Simulation summary

According to r2SCAN, coulsonite (V2FeO4) has a cell volume per atom of 10.5 Å3/atom. Experimentally, V2FeO4 (Fd-3m) has a volume of 10.79 Å³/atom (diffraction).
According to HSEsol, Re4Si7 [Cm] has a cell volume per atom of 13.4 Å3/atom.
According to PBE+D3, KClO4 [Pnma] has a cell volume per atom of 15.4 Å3/atom. In experiments on it, the volume is 14.80 Å³/atom (120 K, diffraction).
According to PBE, C15 Ir2Nd has a cell volume per atom of 18.9 Å3/atom. In experiments on Ir2Nd (Fd-3m), the volume is 18.33 Å³/atom (diffraction).
According to HSEsol, B2 AlIr has a cell volume per atom of 13.1 Å3/atom.
At the r2SCAN+D3 level, orthorhombic perovskite scandium aluminate shows a cell volume per atom of 9.2 Å3/atom. As measured, ScAlO3 (Pnma) has a volume of 9.30 Å³/atom (293 K, diffraction).
According to RPBE, strontium hafnate [Pnma] has a cell volume per atom of 14.3 Å3/atom.
According to r2SCAN, SrCd2Sb2 [P-3m1] has a cell volume per atom of 30.8 Å3/atom. Measurements on it find a volume of 30.04 Å³/atom (diffraction).
At the r2SCAN level, CeVO4 [I41/amd] shows a cell volume per atom of 14.7 Å3/atom. Measurements on it find a volume of 14.62 Å³/atom (diffraction).
At the SCAN level, orthorhombic heptachromium tricarbide shows a cell volume per atom of 9.2 Å3/atom. Measurements on it find a volume of 9.63 Å³/atom (diffraction).
According to AM05, L21 GaHfNi2 has a cell volume per atom of 13.5 Å3/atom. When it is measured, the volume is 13.81 Å³/atom (diffraction).
According to revPBE+D3, CuSO4 [Pnma] has a cell volume per atom of 11.7 Å3/atom. Measurements on it find a volume of 11.30 Å³/atom (diffraction).
According to PBE, AuLaSb2 [P4/nmm] has a cell volume per atom of 26.6 Å3/atom. When it is measured, the volume is 25.66 Å³/atom (diffraction).
At the PBE+U level, cubic perovskite potassium manganese fluoride shows a cell volume per atom of 15.7 Å3/atom. Experimentally, it has a volume of 14.66 Å³/atom (190 K, diffraction).
At the rev-vdW-DF2 level, manganese phosphorus trisulfide [C2/m] shows a cell volume per atom of 20.1 Å3/atom.
According to HSEsol, V2ZnBa2O8 [P21/c] has a cell volume per atom of 14.8 Å3/atom. As measured, V2ZnBa2O8 (P21/c) has a volume of 15.12 Å³/atom (diffraction).
According to r2SCAN+D4, Ag8GeS6 [Pna21] has a cell volume per atom of 19.7 Å3/atom. In the lab, it shows a volume of 19.99 Å³/atom (diffraction).
According to optB86b-vdW, fluorite ceria has a cell volume per atom of 13.4 Å3/atom. In the lab, it shows a volume of 13.20 Å³/atom (diffraction).
According to PBE, pyrite-type zinc disulfide has a cell volume per atom of 18.0 Å3/atom.
According to AM05, osmium diselenide [Pa-3] has a cell volume per atom of 17.4 Å3/atom. As measured, it has a volume of 17.52 Å³/atom (diffraction).
According to rVV10, half-Heusler SnPtTi has a cell volume per atom of 20.6 Å3/atom. Experiment gives it a volume of 19.48 Å³/atom (diffraction).
According to r2SCAN0, Zn2Ca [Imma] has a cell volume per atom of 21.2 Å3/atom.
At the revTPSS level, B19 PdTi [Pmma] shows a cell volume per atom of 15.2 Å3/atom. Experiment gives PdTi (Pm-3m) a volume of 16.08 Å³/atom (diffraction).
According to PBEsol, K2Si4O9 [P63/m] has a cell volume per atom of 12.1 Å3/atom. When it is measured, the volume is 12.00 Å³/atom (diffraction).
At the PBE level, InSb2S4Cl [C2/m] shows a cell volume per atom of 26.0 Å3/atom. As measured, it has a volume of 24.32 Å³/atom (293 K, diffraction).
At the r2SCAN level, C15 Cr2Nb [Fd-3m] shows a cell volume per atom of 13.8 Å3/atom. When Cr2Nb (Fd-3m) is measured, the volume is 14.13 Å³/atom (diffraction).
At the B3LYP level, A15 niobium-germanium shows a cell volume per atom of 17.4 Å3/atom. Measurements on it find a volume of 17.25 Å³/atom (diffraction).
At the RPBE level, Nd2Ti2O7 [P21] shows a cell volume per atom of 13.2 Å3/atom. Measurements on it find a volume of 12.25 Å³/atom (diffraction).
At the r2SCAN level, Cu2MgSiS4 [Pmn21] shows a cell volume per atom of 18.6 Å3/atom. When it is measured, the volume is 18.83 Å³/atom (293 K, diffraction).
At the PBEsol level, Pb3Sc5 [P63/mcm] shows a cell volume per atom of 23.6 Å3/atom. When it is measured, the volume is 23.90 Å³/atom (diffraction).
At the BEEF-vdW level, zinc-blende beryllium sulfide shows a cell volume per atom of 14.6 Å3/atom.
According to PBEsol, L12 Rh3Th has a cell volume per atom of 16.9 Å3/atom. In experiments on it, the volume is 17.73 Å³/atom (diffraction).